First-principles data

We ran r2SCAN+U on Ni6Ga2O9 [R-3, rhombohedral] and found that its volume is 9.6 Å³ per atom. We ran r2SCAN on the (010) surface of Sr12PbBi5PtSc5O36 [P1] (remark: may be polar) and found that its surface energy is 1.19 J/m². When the (010) surface of Ca5YGe3 [Pnma] is calculated with r2SCAN, the surface energy is 0.64 J/m². We ran r2SCAN+rVV10 on K2Na4BaSr2O6 [P-3m1, trigonal] and found that its volume is 17.0 Å³ per atom. When Ba6Mg7F26 [Immm, orthorhombic] is calculated with r2SCAN+rVV10, the density is 4.72 g/cm³, the energy above competing phases is 0 meV/atom and the cohesive energy is 5.32 eV/atom. We ran PBEsol on the (100) surface plane of Ti7AgGa2 [P4/mmm, tetragonal] and found that its surface energy is 2.01 J/m². We ran HSE06 on Ho3Th2Pa3O16 [Im-3m, cubic] (remark: 4f moments left out) and found that its net moment is 0.00 μB per atom. When Ir3Si4 [Pnma] is calculated with r2SCAN, the shear modulus is 52 GPa and the Young's modulus is 144 GPa. When AgHg2AlTe4 [I-42m, tetragonal] is calculated with r2SCAN, the volume is 33.0 Å³ per atom. We ran r2SCAN on Zr5Al3C [P63/mcm] and found that its net moment is 0.00 μB per atom. When Hf2TiSi2 [P4/mbm, tetragonal] is calculated with r2SCAN, the volume is 17.2 Å³ per atom. When the (10-12) surface plane of Co3Al2Si [P-3m1, trigonal] is calculated with r2SCAN, the surface energy is 2.08 J/m². When Ba3SnGe3Se [C2/m, monoclinic] is calculated with r2SCAN, the calculated least direct gap is 0.45 eV. We ran r2SCAN+rVV10 on Ti2SiTe2 [R-3m, rhombohedral] and found that its density is 5.61 g/cm³, its energy above competing phases is 137 meV/atom, its cohesive energy is 4.62 eV/atom and its states at Fermi level is 0.36 per eV per atom. We ran HSE06 on Ca4Sn9Te13 [I4/m] and found that its calculated least direct gap is 1.00 eV and its calculated band gap with spin-orbit coupling is 0.86 eV. We ran r2SCAN+rVV10 on Rb4Tl2PbHg8CdS16 [F222] and found that its net moment is 0.00 μB per atom. We ran r2SCAN on AgMg2GaSe4 [I-42m, tetragonal] and found that its electronic permittivity by r2SCAN is 5.53. We ran r2SCAN on the (21-30) surface of BeTiN2 [P63mc] and found that its surface energy is 1.50 J/m². We ran r2SCAN+rVV10 on CuRh2Te4 [C2/m, monoclinic] and found that its net moment is 0.00 μB per atom. When Fe2Co [P-3m1] is calculated with r2SCAN, the root-mean-square Fermi velocity is 6.11 10⁵ m/s, the plasma frequency along a is 6.03 eV, the plasma frequency along b is 6.03 eV and the plasma frequency along c is 6.08 eV. When scandium monotelluride (ScTe) [P4/nmm, tetragonal] is calculated with PBEsol, the bulk modulus is 64 GPa. We ran r2SCAN on PbHf24Si7O64 [P-42m, tetragonal] and found that its energy of formation is -3.52 eV per atom. When beta-lithium orthovanadate is calculated with r2SCAN+rVV10, the net moment is 0.00 μB per atom. When Ca3MgGa6O12(O2) [Cm, monoclinic] is calculated with HSE06, the calculated least direct gap is 4.16 eV and the density is 3.61 g/cm³. We ran HSE06 on Ag2ZnSiS4 [I-4, tetragonal] and found that its calculated band gap is 2.88 eV. In experiments on Ag2ZnSiS4 (Pc), the optical gap is 3.28 eV (at an unstated temperature, by diffuse reflectance spectroscopy). We ran r2SCAN on the (001) surface of CaLa3Hf2Ru2O12 [P1] and found that its surface energy is 1.31 J/m². When the (210) surface plane of AuAl [Pnma, orthorhombic] is calculated with LDA, the work function is 4.77 eV. We ran r2SCAN on Hf9Si8N16 [P-31m, trigonal] and found that its density is 8.28 g/cm³, its energy above competing phases is 126 meV/atom, its cohesive energy is 6.59 eV/atom and its states at Fermi level is 0.07 per eV per atom. We ran r2SCAN+rVV10 on InNbMoO7 [P-3, trigonal] and found that its calculated band gap is 2.36 eV. We ran r2SCAN+rVV10 on the (001) surface plane of Cd7(BF4)2S6 [P1, triclinic] and found that its surface energy is 0.12 J/m². We ran r2SCAN on HfTi2C [Cmmm, orthorhombic] and found that its bulk modulus is 140 GPa. We ran r2SCAN on Fe9Ge2As [P6_3/mmc, hexagonal] and found that its energy of formation is -0.03 eV per atom.